Simulation summary

[PW91] CuAu-ordered GaAs₀.₅P₀.₅ in P4̄m2, no. 115, (001) in-plane biaxial strain of -4.5%: average volume per atom = 21.0 Å³/atom
[r2SCAN] ordered ZnS₀.₅Se₀.₅ in P3m1, no. 156, (112̄0) plane strained biaxially by +3%, remaining dimensions unchanged: hole effective mass (harmonic mean over directions) = 0.399 mₑ, ⟨σ∥⟩ (tension positive) = 4.456 GPa
[GLLB-SC] Br3 Cs1 Cu2 in Cmcm, no. 63, uniaxial [010] strain of -0.5%: electron band mass = 0.40 mₑ
[r2SCAN] ordered Sn₀.₅Ge₀.₅O₂ in R3̄m, no. 166: calculated electronic band gap = 2.81 eV
[PBEsol] SnSb2S2Te2, sheet, +1% biaxial strain in its plane: calculated electronic band gap = 0.39 eV
[MACE-MPA-0 (machine-learned potential)] rutile iridium oxide: Hill shear modulus = 81.32 GPa, VRH Young's modulus = 220.6 GPa, C11 = 288.2 GPa, C12 = 250.5 GPa, C13 = 192.9 GPa, C33 = 480.1 GPa
[LDA] As1 In4 P2 Sb1 in P4̄2m, no. 111: compression modulus = 60 GPa
[r2SCAN] Hf1 Mo2 N3 in C2/m, no. 12, uniaxial [010] strain of -1.6%: calculated electronic band gap = 0.00 eV
[AM05] Cu1 Li2 O2 Tl1 in I4mm, no. 107: E_form = -1.16 eV per atom
[PBEsol] K1 Lu1 O6 Sn2 in P4/mmm, no. 123: volumetric mass density = 7.053 g cm⁻³, mean nearest-neighbour distance = 2.160 angstrom, unit cell dimension a = 3.995 angstrom, lattice parameter c = 8.076 angstrom, mean Lu-site bond distance (CN = 12) = 2.664 angstrom
[HSE06@PBE] alpha-quartz SiO2 in P3221, -1% uniaxial strain along [11-20]: calculated minimum direct band gap = 7.978 eV [observed: unstrained SiO2 (P42/mnm): optical gap = 8.75 eV (single crystal, 290 K, optical absorption threshold)]
[PBEsol] ordered AlP₀.₅As₀.₅ in R3m, no. 160, (0001) in-plane biaxial strain of +2.4%: calculated electronic band gap = 1.24 eV
[PBEsol] Co1 Fe2 Ni1 in Cmmm, no. 65: net magnetic moment μ = 1.83 μB/atom
[LAK] NiCu2AuSn2 in I4mm: average volume per atom = 17.3 Å³/atom
[revPBE] CdHfSi2O7 in C2: E_form = -2.51 eV per atom
[rVV10] Se8 Sn3 Zr1 in P3̄m1, no. 164: E_form = -0.55 eV per atom